{"formula": "orthorhombic NbMo", "sg": "Cmmm", "case": "(001) biaxial strain, ε = -3%", "xc": "PBEsol", "volume [Å^3/atom]": 15.9}
{"formula": "PtCoNiSi6", "sg": "I4mm", "case": "at 6 GPa", "xc": "MACE-MPA-0 (machine-learned potential)", "volume [Å^3/atom]": 13.7}
{"formula": "hexagonal ordered Cd0.5Zn0.5S", "sg": "P63mc", "case": "(10-10) biaxial strain, ε = -1%", "xc": "MACE-MPA-0+D3(BJ) (machine-learned potential)", "volume [Å^3/atom]": 22.1}
{"formula": "cubic Mo6PtAl", "sg": "Pm-3", "case": "+2.25% axial strain in the [111] direction", "xc": "PBEsol", "volume [Å^3/atom]": 15.2}
{"formula": "rhombohedral ordered Ga0.5Al0.5P", "sg": "R3m", "case": "external pressure of 3 GPa", "xc": "PET-OMat-S (machine-learned potential)", "volume [Å^3/atom]": 20.1}
{"formula": "tetragonal NaLaHf2O6", "sg": "I-42m", "case": "(110) biaxial strain, ε = +2%", "xc": "PBE", "volume [Å^3/atom]": 13.9}
{"formula": "tetragonal PbZrO2Se", "sg": "P4/mmm", "case": "external pressure of 2.5 GPa", "xc": "PET-OMat-S (machine-learned potential)", "volume [Å^3/atom]": 18.8}
{"formula": "Pb4SSe3", "sg": "P-6m2", "xc": "r2SCAN", "volume [Å^3/atom]": 35.1}
{"formula": "w-BN", "case": "(0001) biaxial strain, ε = +1.2%", "xc": "PBE", "volume [Å^3/atom]": 6.1, "experiment": "unstrained BN (F-43m): volume = 5.91 Å³/atom (diffraction)"}
{"formula": "monoclinic AuCu7O4", "sg": "P2/m", "xc": "PBE", "volume [Å^3/atom]": 14.1}
{"formula": "trigonal ordered Cd0.25Zn0.75S", "sg": "P3m1", "case": "(0001) biaxial strain, ε = +1.5%", "xc": "PET-OMat-S+D3(BJ) (machine-learned potential)", "volume [Å^3/atom]": 21.2}
{"formula": "trigonal HgTiCO", "sg": "P3m1", "xc": "MACE-MPA-0 (machine-learned potential)", "volume [Å^3/atom]": 15.1}
{"formula": "rhombohedral AgCu5AlSn", "sg": "R3m", "xc": "PET-OMat-S (machine-learned potential)", "volume [Å^3/atom]": 14.5}
{"formula": "trigonal Sn2ZnSeTe2", "sg": "P3m1", "xc": "PBE", "volume [Å^3/atom]": 30.7}
{"formula": "cubic NbN", "sg": "Fm-3m", "xc": "AM05", "volume [Å^3/atom]": 10.4, "experiment": "volume = 10.57 Å³/atom (diffraction)"}
{"formula": "ZrRu3C", "sg": "Pm-3m", "xc": "PBE+rVV10L", "volume [Å^3/atom]": 13.6}